DFT results

Crystal  Symmetry  Case  Theory  Remark  Result  measured
C1 N6 O1  Pnma, #62  +0.75% biaxial strain parallel to (001)  r²SCAN+D3(BJ)  doubtful  harmonic mean of the directional hole effective masses 3.278 m0  -
Ge1 N1 Sc3  Pm-3m, #221  pressurized to 12 GPa  HSE12  -  near-Fermi-level density of states (DOS, window half-width ≈ 0.2 eV) 0.383 states/eV per atom  -
Ni1 O6 Sb2 Sr1  R3, #146  -  PET-OMat-S (machine-learned potential)  -  volume per atom 14.9 Å³ per atom  -
Mo5 W1  P-3m1, #164  -  LDA (VWN)  -  near-Fermi-level density of states (DOS, window half-width ≈ 0.2 eV) 0.645 states/eV per atom  -
Br4 Nb1 O1 Tl1  C2, #5  +1.6% biaxial strain parallel to (010)  LDA  -  harmonic mean of the directional hole effective masses 0.550 m0  -
CO2  R-3c  -  r²SCAN+rVV10  -  volume per atom 13.5 Å³ per atom  CO2 (Pa-3): volume 14.82 Å³/atom (150 K, diffraction)
Cd1 O6 Sr1 Ta1 Y1  F-43m, #216  -  SCAN+rVV10  -  formation energy from the elements -2.74 eV atom⁻¹  -
87R-SiC  R3m  +1.5% uniaxial strain along [1-100]  HSE06  -  computed bandgap 2.78 eV  unstrained SiC (phase not stated): band gap 3.0 eV (300 K, hexagonal polytype, c = 15.117 A)
Sb1 Sc4 Se1 Te2  I4/mmm, #139  -  r2SCAN  -  ρ_calc 5.418 g/cc; average nearest-neighbor distance 2.851 angstrom; lattice parameter a 5.804 angstrom; lattice parameter c 11.57 angstrom; mean Sb-site bond distance (CN = 6) 2.936 angstrom  -
Cl2 Cr1 F4 La1  I4/mmm, #139  opposite spins on successive (110) layers  r2SCAN  -  volume per atom 22.9 Å³ per atom  -
Cd1 Mo1 O6 Sr2  Fm-3m, #225  -  TASK  -  computed E_g^dir 3.015 eV  -
LaYMgAl  P4mm  on the lattice of LaYAgAl  BLYP  doubtful  avg. Fermi velocity v_F 2.211 10⁵ m/s  -